DFT results

Formula & Symmetry & Functional & Result & measured \\
\hline
Ca3AlO4F & I4/mcm & PBEsol & elastic constant C13 67.83 GPa; elastic constant C33 247.7 GPa; elastic constant C44 70.56 GPa; Poisson's ratio (Hill average) 0.243; longitudinal speed of sound in a polycrystal 7.559 km/s; transverse speed of sound in a polycrystal 4.401 km/s & - \\
trigonal CsTiO6Cl & No. 149 & B1WC & theoretical band gap 2.75 eV & - \\
YNbSe4 & I41/a & r2SCAN & hole mass (harmonic mean over directions) 0.837 m_e & - \\
rhombohedral lead sulphide (PbS) & No. 160 & HISS & volume 31.6 Å³/atom & PbS (Fm-3m): volume 25.91 Å³/atom (150 K, diffraction) \\
cubic Ta3Ni & No. 223 & r2SCAN+rVV10 & density of states within about 0.2 eV of the Fermi level 0.920 states/eV per atom & - \\
trigonal LaZrBiO6 & No. 149 & HSE06 & theoretical band gap 3.43 eV & - \\
InMnVBr6 & P312 & r2SCAN & lowest optical phonon at the zone centre (negative if imaginary) 37.42 cm⁻¹ & - \\
cubic Cs2PdH6 & No. 225 & MACE-MPA-0 (machine-learned potential) & formation energy -0.29 eV/atom & - \\